Simulation summary

Experiment gives PbS (Fm-3m) an electronic permittivity of 17 (298 K). Experiment gives PbS (galena, Fm-3m) a refractive index of 4.3 (single crystal, absorbing crystal). With r2SCAN+rVV10 shifted to the HSE06 gap, we obtain for lead monosulfide [Cmcm] a zero-frequency electronic refractive index of 3.45, an ε_∞ of 11.9, a refractive index at 589 nm of 4.35, a static electronic birefringence of 0.457, a birefringence value (Δn) at λ = 589 nm of 0.910 and a direct absorption onset at α = 1 μm⁻¹ of 1.73 eV.

Calculations on CaFe2(SeO3)4 [P1] with r2SCAN+U shifted to the HSE06 gap yield a zero-frequency electronic refractive index of 1.97, an ε_∞ of 3.87, a refractive index at 589 nm of 2.03, a static electronic birefringence of 0.154, a birefringence value (Δn) at λ = 589 nm of 0.174 and an Abbe number of 19.

With r2SCAN+U shifted to the HSE06 gap, we obtain for MnV(PO4)2 [P1] a zero-frequency electronic refractive index of 1.88, an ε_∞ of 3.55, a refractive index at 589 nm of 1.85, a static electronic birefringence of 0.060, a birefringence value (Δn) at λ = 589 nm of 0.130 and a direct absorption onset at α = 1 μm⁻¹ of 1.85 eV.

Calculations on K2CeTa5O15 [P4/mbm] with r2SCAN+U shifted to the HSE06 gap yield a zero-frequency electronic refractive index of 2.04, an ε_∞ of 4.17, a refractive index at 589 nm of 2.09, a static electronic birefringence of 0.017, a birefringence value (Δn) at λ = 589 nm of 0.020 and an Abbe number of 30.

Calculations on ErCu(TeO3)2Br [P21/c] with r2SCAN shifted to the HSE06 gap yield a zero-frequency electronic refractive index of 1.98, an ε_∞ of 3.94, a refractive index at 589 nm of 2.04, a static electronic birefringence of 0.171, a birefringence value (Δn) at λ = 589 nm of 0.195 and an Abbe number of 26.

With r2SCAN+U shifted to the HSE06 gap, we obtain for CrTaO4 [Cmmm] a zero-frequency electronic refractive index of 2.22, an ε_∞ of 4.93, a refractive index at 589 nm of 2.29, a static electronic birefringence of 0.221, a birefringence value (Δn) at λ = 589 nm of 0.251 and a direct absorption onset at α = 1 μm⁻¹ of 3.87 eV.

With r2SCAN shifted to the HSE06 gap, we obtain for Mg2UTeO8 [Cmmm] a zero-frequency electronic refractive index of 1.98, an ε_∞ of 3.90, a refractive index at 589 nm of 2.03, a static electronic birefringence of 0.230, a birefringence value (Δn) at λ = 589 nm of 0.259 and an Abbe number of 25.

With r2SCAN shifted to the HSE06 gap, we obtain for K4Ca(CN2)3 [Im-3m] a zero-frequency electronic refractive index of 1.78, an ε_∞ of 3.16, a refractive index at 589 nm of 1.82, an Abbe number of 27, a direct absorption onset at α = 1 μm⁻¹ of 5.29 eV and a calculated excess of the optical onset over the energy gap of 0.37 eV.

Experiment gives CoFeRhO4 (spinel, Fd-3m) a refractive index of 3 (ceramic, approximate, visible to near infrared, Kramers-Kronig of reflectance). With r2SCAN+U shifted to the HSE06 gap, we obtain for CoFeRhO4 [P4122] a zero-frequency electronic refractive index of 2.39, an ε_∞ of 5.73, a refractive index at 589 nm of 2.56, a static electronic birefringence of 0.015, a birefringence value (Δn) at λ = 589 nm of 0.026 and a direct absorption onset at α = 1 μm⁻¹ of 2.70 eV.

Calculations on UON [Pnma] with r2SCAN shifted to the HSE06 gap yield a zero-frequency electronic refractive index of 2.99, an ε_∞ of 8.95, a refractive index at 589 nm of 3.50, a static electronic birefringence of 0.128, a birefringence value (Δn) at λ = 589 nm of 0.262 and a direct absorption onset at α = 1 μm⁻¹ of 2.41 eV.

With r2SCAN+rVV10 shifted to the HSE06 gap, we obtain for Na3TcCl7 [Cm] a zero-frequency electronic refractive index of 1.76, an ε_∞ of 3.10, a refractive index at 589 nm of 1.82, a static electronic birefringence of 0.019, a birefringence value (Δn) at λ = 589 nm of 0.027 and an Abbe number of 14.

With r2SCAN+U shifted to the HSE06 gap, we obtain for YCrSnO6 [Cc] a zero-frequency electronic refractive index of 2.46, an ε_∞ of 6.07, a refractive index at 589 nm of 3.18, a static electronic birefringence of 0.124, a birefringence value (Δn) at λ = 589 nm of 0.530 and a direct absorption onset at α = 1 μm⁻¹ of 1.83 eV.

With r2SCAN+U shifted to the HSE06 gap, we obtain for Rb2MnCl2F2 [I4/mmm] a zero-frequency electronic refractive index of 1.60, an ε_∞ of 2.55, a refractive index at 589 nm of 1.61, a static electronic birefringence of 0.038, a birefringence value (Δn) at λ = 589 nm of 0.041 and an Abbe number of 56.

Calculations on Ba2HgTeO6 [C2/m] with r2SCAN shifted to the HSE06 gap yield a zero-frequency electronic refractive index of 2.10, an ε_∞ of 4.40, a refractive index at 589 nm of 2.19, a static electronic birefringence of 0.067, a birefringence value (Δn) at λ = 589 nm of 0.076 and a direct absorption onset at α = 1 μm⁻¹ of 2.74 eV.

When TbMnO3 (Pnma) is measured, the electronic permittivity is 5.07 (orthorhombic distorted perovskite, single crystal, along a, infrared reflectivity). With r2SCAN+U shifted to the HSE06 gap, we obtain for perovskite terbium manganite a zero-frequency electronic refractive index of 2.24, an ε_∞ of 5.02, a refractive index at 589 nm of 2.39, a static electronic birefringence of 0.127, a birefringence value (Δn) at λ = 589 nm of 0.213 and a direct absorption onset at α = 1 μm⁻¹ of 2.67 eV.

Calculations on RbAuCl2 [P63/mmc] with r2SCAN+rVV10 shifted to the HSE06 gap yield a zero-frequency electronic refractive index of 1.58, an ε_∞ of 2.49, a refractive index at 589 nm of 1.60, a static electronic birefringence of 0.162, a birefringence value (Δn) at λ = 589 nm of 0.172 and an Abbe number of 37.

With r2SCAN shifted to the HSE06 gap, we obtain for K2LiBe2F7 [P-421m] a zero-frequency electronic refractive index of 1.34, an ε_∞ of 1.80, a refractive index at 589 nm of 1.35, a static electronic birefringence of 0.002, a birefringence value (Δn) at λ = 589 nm of 0.002 and an Abbe number of 130.

With r2SCAN+rVV10 shifted to the HSE06 gap, we obtain for Cs2NaNdI6 [Fm-3m] (remark: 4f levels left out) a zero-frequency electronic refractive index of 1.89, an ε_∞ of 3.58, a refractive index at 589 nm of 1.96, an Abbe number of 18, a direct absorption onset at α = 1 μm⁻¹ of 4.19 eV and a calculated excess of the optical onset over the energy gap of 0.16 eV.

Calculations on K2HgTiS4 [I-4] with r2SCAN+rVV10 shifted to the HSE06 gap yield a zero-frequency electronic refractive index of 2.33, an ε_∞ of 5.41, a refractive index at 589 nm of 2.76, a static electronic birefringence of 0.164, a birefringence value (Δn) at λ = 589 nm of 0.241 and a direct absorption onset at α = 1 μm⁻¹ of 2.07 eV.

With r2SCAN+rVV10 shifted to the HSE06 gap, we obtain for Na3NdTm2Se6 [C2/m] a zero-frequency electronic refractive index of 2.37, an ε_∞ of 5.61, a refractive index at 589 nm of 2.52, a static electronic birefringence of 0.135, a birefringence value (Δn) at λ = 589 nm of 0.183 and an Abbe number of 11.

Calculations on AgBSe2 [P-1] with r2SCAN+rVV10 shifted to the HSE06 gap yield a zero-frequency electronic refractive index of 2.40, an ε_∞ of 5.76, a refractive index at 589 nm of 2.65, a static electronic birefringence of 0.428, a birefringence value (Δn) at λ = 589 nm of 0.712 and a direct absorption onset at α = 1 μm⁻¹ of 2.53 eV.

With r2SCAN shifted to the HSE06 gap, we obtain for dipotassium dimolybdate [C2/m] a zero-frequency electronic refractive index of 1.74, an ε_∞ of 3.02, a refractive index at 589 nm of 1.78, a static electronic birefringence of 0.109, a birefringence value (Δn) at λ = 589 nm of 0.116 and an Abbe number of 29.

With r2SCAN shifted to the HSE06 gap, we obtain for NaLiInF5 [C2/c] a zero-frequency electronic refractive index of 1.39, an ε_∞ of 1.94, a refractive index at 589 nm of 1.40, a static electronic birefringence of 0.012, a birefringence value (Δn) at λ = 589 nm of 0.012 and an Abbe number of 83.

Calculations on Cs2LiBiCl6 [Fm-3m] with r2SCAN shifted to the HSE06 gap with spin–orbit coupling yield a zero-frequency electronic refractive index of 1.89, an ε_∞ of 3.58, a refractive index at 589 nm of 1.96, an Abbe number of 17, a direct absorption onset at α = 1 μm⁻¹ of 3.88 eV and a calculated excess of the optical onset over the energy gap of 0.50 eV.